Computed values

DFT-HSE06 gives orthorhombic LaO$_{4}$Ta (+3% biaxial strain in the (100) plane) a lattice constant a of 3.887 Å, a lattice constant b of 15.24 Å, a lattice constant c of 5.805 Å, a density of 7.412 g/cm³, a mean distance to the nearest neighbour of 2.031 Å and a shortest distance from La to its first shell of neighbours of 2.400 Å. As measured, LaO4Ta (Cmc21) has a = 3.931, b = 14.793, c = 5.618 Å (diffraction, on the paper's own axes).

mBEEF gives trigonal Cd$_{7}$MgSSe$_{7}$ in P3m1 a mean electron effective mass of 0.14 m_e.

DFT-r2SCAN gives tetragonal NbSb$_{2}$Sn$_{2}$Zr in P4mm a density of states within about 0.2 eV of the Fermi level of 0.300 states/eV per atom.

HSE06+D3(BJ) predicts that orthorhombic OP$_{2}$S$_{2}$ in Cmc2$_{1}$ (remark: without LO-TO splitting) has a highest zone-center phonon frequency of 1191 cm-1.

DFT-PBEsol predicts that Cd2SrWO6 in C2/m has a theoretical smallest direct gap of 1.975 eV.

DFT-HSE06 predicts that tetragonal HfMoNiTi in P4mm has a theoretical band gap of 0.00 eV.

DFT-PBEsol predicts that tetragonal GaMoSb in I4mm has a formation energy of -0.09 eV/atom.

r2SCAN+SOC gives tetragonal AgAu$_{5}$In$_{2}$ in I4/mmm a volume of 18.3 Å³/atom.

DFT-PBEsol gives hexagonal Al$_{3}$Pd$_{2}$Y in P6/mmm (+3% biaxial strain in the (10-10) plane, other dimensions held) (remark: without LO-TO splitting) a highest zone-center phonon frequency of 427 cm-1.

rSCAN predicts that cubic Hf$_{3}$Sn in Pm-3m (remark: doubtful) has a density of states within about 0.2 eV of the Fermi level of 0.759 states/eV per atom.

DFT-PBEsol predicts that SrLaFe2O6 in Fm-3m has a net magnetic moment of 0.63 μB/atom.

DFT-PBEsol predicts that orthorhombic AlGaTaTi in Pmmm (remark: without LO-TO splitting) has a highest zone-center phonon frequency of 332 cm-1.